Simulation summary

In the lab, YNbO4 (C2/c) shows a volume of 12.22 Å³/atom (diffraction). Calculations on fergusonite yttrium orthoniobate [No. 15] with r2SCAN meta-GGA yield an average volume per atom of 12 Å³ per atom.

With DFT (PBE), we obtain for O-site As (As_{O}) (next to 2 Ti) in Ba3TaTi2O9 [No. 164] (on 1 of 18 sublattice sites) an a of 5.842 Å, a c-axis lattice parameter of 7.188 Å, an average distance from the dopant site to its 2 nearest neighbors of 2.360 Å and a change in cell volume per atom of 6.073 %.

When MgI2 (P-3m1) is measured, the volume is 34.18 Å³/atom (150 K, diffraction). With MACE-MPA-0+D3(BJ) (machine-learned potential), we obtain for CdI2-type magnesium diiodide [No. 164] an average volume per atom of 34 Å³ per atom.

With r2SCAN meta-GGA, we obtain for CsRbGe2Cl6 [No. 6] an average volume per atom of 33 Å³ per atom.

With DFT (PBE), we obtain for the (11-20) surface plane of AlNb2 [No. 194] (7.0 Å thick film) (remark: doubtful: it includes the strain energy of another functional's geometry) a surface energy σ of 2.1 J/m2.

Experiment gives In0.5Al0.5P (zincblende random alloy, F-43m) a smallest direct gap of 2.6 eV (film, low-temperature optical absorption). Calculations on the (11-20) surface plane of CuPt-ordered InAlP2 [No. 160] (8.1 Å thick film) with rVV10 yield a calculated band gap Eg of 1.5 eV.

Measurements on ScPO4 (I41/amd) find a volume of 10.50 Å³/atom (diffraction). Calculations on pretulite (scandium(III) phosphate) with DFT-LDA yield an average volume per atom of 10 Å³ per atom.

Calculations on a neutral Fe vacancy defect (v_{Fe}) in iron palladium [No. 166] (32-atom cell, Fe-rich growth conditions) with DFT (PBE) yield a formation energy E_f of 1.3 eV.

Calculations on an ultrathin sheet of plumbous bromide [No. 166] (1 layer thick) with DFT (PBE) yield an ionization potential (IP) of 7.2 eV.

Calculations on an ultrathin sheet of Bi4S3Te3 [No. 8] (1 layer thick) with PET-MAD-S 1.6+D3(BJ) (machine-learned potential) yield an energy of cleavage of 0.4 J/m2.

Calculations on a neutral Hf vacancy defect (v_{Hf}) in Zn2HfSnO6 [No. 146] (40-atom simulation cell) with r2SCAN meta-GGA yield a calculated largest energy gap near the Fermi level of 2.654 eV and a calculated energy of the lowest unoccupied state relative to the highest occupied state of 0.000 eV.

Calculations on the (111) surface of NiSi2 [Fm-3m] (15.6 Å film) with DFT-LDA (remark: doubtful: it includes the strain energy of another functional's geometry) yield a surface energy σ of 1.4 J/m2.

Calculations on the (10-11) surface plane of Pd2Cu3 [No. 166] (7.0 Å thick film) with DFT (PBE) yield a DOS near EF (about ±0.2 eV) of 0.847 states/eV per atom.

Calculations on an ultrathin sheet of WMoSe4 [No. 59] (1 layer thick) with PBE+D3(BJ) yield a hole eff. mass (directional harmonic avg.) of 0.540 mₑ.

With MACE-MPA-0 (machine-learned potential), we obtain for OsPtO4 [No. 65] (remark: without LO-TO splitting) a highest phonon wavenumber at q = 0 (without LO–TO splitting) of 583 cm⁻¹.

Calculations on Sc2BC2 [Fmmm] with r2SCAN meta-GGA yield a DOS near EF (about ±0.4 eV) of 0.341 states/eV per atom.

With PET-OMat-S (machine-learned potential), we obtain for Si2GeC [No. 115] (remark: doubtful: the cell and its end members may not have kept one structure) an energy of mixing ΔE_mix (reference states: SiGe and SiC, both in space group F-43m) of 405.9 meV/atom.

With DFT (PBEsol), we obtain for the (1 1 0) surface plane of Ta2RuCo [No. 123] (8.5 Å thick film) a DOS near EF (about ±0.2 eV) of 0.929 states/eV per atom.

Calculations on the (100) surface of cristobalite-type BAsO4 [I-4] (4.5 Å film) with DFT (PBE) yield an ionization potential (IP) of 6.4 eV.

Calculations on the (0 1 0) surface plane of BiSbSTe2 [No. 8] (8.4 Å thick film) with HSE06+D3(BJ) yield an ionization potential (IP) of 5.0 eV.

Calculations on Sr3TaNb2O9 [No. 164] with r2SCAN meta-GGA yield a formation energy per atom of -3.1 eV/atom.

Calculations on an ultrathin sheet of MoSTe [No. 156] (2 layers thick) with PBE+D3(BJ) (remark: doubtful) yield an ionization potential (IP) of 5.9 eV.

Calculations on a neutral Nb vacancy in NbMo [Cmmm] (32-atom cell) with DFT (PBE) yield a DOS near EF (about ±0.4 eV) of 0.784 states/eV per atom.

Calculations on Se substituting for S in a sheet of SnS2 (1 in 24) with PBE+D3(BJ) yield an ionization potential (IP) of 6.7 eV.

With DFT (PBE), we obtain for TiNb3C4 [No. 221] (remark: doubtful: it includes the strain energy of another functional's geometry) an energy of mixing ΔE_mix (reference states: TiC and NbC, both in space group Fm-3m) of -18.28 meV/atom.

With DFT-LDA, we obtain for an ultrathin sheet of 3R-niobium(IV) sulfide [No. 160] (1 layer thick) a DOS near EF (about ±0.2 eV) of 0.847 states/eV per atom.

With DFT (PBEsol), we obtain for a slab cut parallel to the (11-20) plane of zirconium (around 8 angstroms thick, outermost zirconium swapped out for scandium) a calculated band gap Eg of 0.0 eV.

Calculations on the (1 0 0) surface plane of TiTaO4 [No. 119] (3.9 Å thick film) with MACE-MPA-0 (machine-learned potential) yield a surface energy σ of 0.7 J/m2.

With DFT (PBEsol), we obtain for Si4Ge2CSn [No. 6] an average distance between Ge and its 4 nearest neighbours of 2.397 Å and an average distance between C and its 4 nearest neighbours of 2.034 Å.

Calculations on a sheet of In3GaSe3S [Pm] (1 layer) with r2SCAN+D3(BJ) (remark: doubtful) yield a conduction band minimum below the vacuum level of 4.2 eV.

With PET-MAD-S 1.6 (machine-learned potential), we obtain for the (0001) surface plane of Ni3Sn [No. 194] (10.6 Å thick film) a surface energy σ of 1.6 J/m2.

Calculations on the (010) surface of SnSiO4 [Pc] (16.0 Å film) with r2SCAN meta-GGA yield a conduction band minimum below the vacuum level of 5.4 eV.